Calculated properties

Task: estimate the TM result for MoVB<sub>2</sub> [Amm2].
Answer: formation energy -0.78 eV per atom

Q: What does r2SCAN+D3(BJ) give for C<sub>11</sub>H<sub>12</sub>FIN<sub>4</sub>O<sub>3</sub> [P1] (at 2 GPa)?
A: The volume is 8.9 Å³ per atom.
Measurements on C11H12FIN4O3 (P1) at ambient pressure find a volume of 10.30 Å³/atom (293 K, diffraction).

Task: estimate the HSE06 result for Sc<sub>4</sub>La<sub>2</sub>Sb<sub>2</sub>S [Cm] (on the lattice of La2Sc4As2S).
Answer: density of states within about 0.2 eV of the Fermi level 0.647 states/eV per atom

Task: estimate the r2SCAN result for Cu2ZnSiS4 [Pmn21].
Answer: onset of strong absorption (10 per μm) 3.212 eV, reflectance at 589 nm 23.51 %, refractive index at 589 nm 2.882, extinction coefficient at 589 nm 0.045, refractive index at 193 nm 2.558 and extinction coefficient at 193 nm 1.553

Task: estimate the PET-MAD-S 1.6 (machine-learned potential) result for Sn<sub>4</sub>Au<sub>3</sub>CuLa<sub>2</sub> [P-4m2].
Answer: volume 23.5 Å³ per atom

Q: What does r2SCAN give for Sc4SiO8 [C2/m]?
A: The volume is 11.4 Å³ per atom.

Task: estimate the PET-OMAD-S (machine-learned potential) result for LiTiRhGe [F-43m].
Answer: formation energy -0.73 eV per atom

Task: estimate the Hartree-Fock result for InScY<sub>2</sub>Na<sub>4</sub>S<sub>8</sub> [C2/m] (+1% biaxial strain in the (100) plane).
Answer: median energy of the optical transitions 13.75 eV

Q: What does HISS give for NiCo<sub>3</sub>Lu<sub>2</sub>Si<sub>4</sub> [Ibam] (Ibam order with 25% unlike pairs) (remark: doubtful: it includes the strain energy of another functional's geometry)?
A: The energy relative to the C222 order is -19.45 meV/atom.

Q: What does PBEsol give for ordered W<sub>1.5</sub>Mo<sub>0.5</sub>CuAl<sub>5</sub> [P4/mmm] (-0.5% biaxial strain in the (001) plane)?
A: The energy relative to the unstrained cell is 0.914 meV/atom and the mean in-plane stress, positive in tension is -1.965 GPa.

Task: estimate the r2SCAN result for Fe<sub>2</sub>Cu<sub>2</sub>Sr<sub>3</sub>O<sub>5</sub>S<sub>2</sub> [I4/mmm] (-2% biaxial strain in the (001) plane).
Answer: magnetic moment 0.63 μB per atom

Q: What does mBEEF give for W<sub>2</sub>Si<sub>3</sub>C<sub>5</sub> [Imm2] (+3% uniaxial strain along [010], other dimensions held)?
A: The density of states within about 0.2 eV of the Fermi level is 0.369 states/eV per atom.

Q: What does r2SCAN give for CeV2 [P6/mmm] (on the lattice of LuV2) (remark: doubtful: the cells may be in different spin or electronic states, so their differences needn't come from the stated change)?
A: The elastic constant C11 is 33.07 GPa, the elastic constant C12 is 180.3 GPa, the elastic constant C13 is 139.7 GPa, the elastic constant C33 is 4.88 GPa and the elastic constant C44 is -33.91 GPa.

Q: What does HSE06 give for ZnBa<sub>3</sub>As<sub>2</sub>O [P4/mmm] (at 1 GPa)?
A: The onset of strong absorption (10 per μm) is 2.303 eV, the reflectance at 589 nm is 23.00 %, the refractive index at 589 nm is 2.797, the extinction coefficient at 589 nm is 0.338, the refractive index at 193 nm is 1.718 and the extinction coefficient at 193 nm is 1.525.

Task: estimate the GW (G0W0 from HSE06) result for Si<sub>2</sub>PN<sub>3</sub> [P2<sub>1</sub>].
Answer: onset of strong absorption (10 per μm) 4.063 eV, reflectance at 589 nm 19.59 %, refractive index at 589 nm 2.588, extinction coefficient at 589 nm 0.000, refractive index at 193 nm 2.974 and extinction coefficient at 193 nm 1.230

Q: What does SevenNet-l3i5 (machine-learned potential) give for In5GaP5As [Pmm2]?
A: The formation energy is -0.25 eV per atom.

Q: What does PBEsol give for GePb<sub>11</sub> [P31m]?
A: The formation energy is 0.35 eV per atom.

Q: What does r2SCAN give for Mn2Co3Ge [P63/mmc]?
A: The magnetic moment is 2.05 μB per atom.

Q: What does r2SCAN give for Sn<sub>6</sub>AuPt [R-3]?
A: The bulk modulus is 67 GPa.

Task: estimate the PET-OMat-S (machine-learned potential) result for RhNb<sub>2</sub> [Fmmm].
Answer: shear modulus (Hill average) 54.00 GPa, Young's modulus (Hill average) 148.2 GPa, Poisson's ratio (Hill average) 0.372, longitudinal speed of sound in a polycrystal 5.280 km/s, transverse speed of sound in a polycrystal 2.385 km/s and elastic Debye temperature 312.4 K

Q: What does DD-RSH-CAM+SOC give for PbZn2O3 [Immm] (at 5 GPa)?
A: The computed band gap is 2.98 eV.

Q: What does SevenNet-l3i5 (machine-learned potential) give for PrKS<sub>2</sub> [R-3m] (+1.6% biaxial strain in the (0001) plane)?
A: The volume is 29.3 Å³ per atom.
When unstrained PrKS2 (R-3m) is measured, the volume is 27.77 Å³/atom (302 K, diffraction).

Q: What does SCAN+rVV10 give for zirconium pentatelluride (ZrTe<sub>5</sub>) [Cmcm]?
A: The formation energy is -0.55 eV per atom.

Q: What does TASK give for AlB<sub>4</sub>N<sub>5</sub> [I-4m2] (remark: doubtful)?
A: The hole mass (harmonic mean over directions) is 0.947 m_e.

Q: What does HSE06 give for MoWY<sub>2</sub>Si<sub>2</sub>C [Cm] (+2% uniaxial strain along [001], other dimensions held)?
A: The computed band gap is 0.00 eV.

Task: estimate the PBEsol+DMFT result for MnNi2Zn [R-3m] (on the lattice of MnIr2Zn).
Answer: largest lasting moment of a d shell in the paramagnet 3.722 μB and largest instantaneous moment of a d shell 3.831 μB

Q: What does r2SCAN give for Nb4Mo3Ni2 [P-3m1] (-1.5% uniaxial strain along [1-100])?
A: The lattice constant a is 4.390 Å, the lattice constant c is 8.336 Å, the density is 9.176 g/cm³, the mean distance to the nearest neighbour is 2.636 Å, the shortest distance from Nb to its first shell of neighbours is 2.622 Å and the longest distance from Nb to its first shell of neighbours is 3.202 Å.

Task: estimate the N12 result for Ir<sub>6</sub>MnMo [P-6m2] (remark: not the ground state; doubtful: it includes the strain energy of another functional's geometry).
Answer: formation energy -0.23 eV per atom

Q: What does rev-vdW-DF2 give for nitrogen (N) [Immm] (at 1.5 GPa)?
A: The median energy of the optical transitions is 10.49 eV.

Task: estimate the MACE-MPA-0 (machine-learned potential) result for CuCoNb<sub>2</sub> [I4/mmm] (-3% uniaxial strain along [110]).
Answer: energy relative to the unstrained cell 7.686 meV/atom and uniaxial stress, positive in tension -6.022 GPa

Task: estimate the AM05 result for NiPtCoCu<sub>3</sub> [P4mm].
Answer: volume 11.7 Å³ per atom

Task: estimate the LDA+SOC result for NiCo<sub>3</sub> [R-3m] (+3% biaxial strain in the (0001) plane).
Answer: density of states within about 0.2 eV of the Fermi level 1.232 states/eV per atom, largest spin moment on one atom 1.597 μB and largest orbital moment on one atom, in size 0.078 μB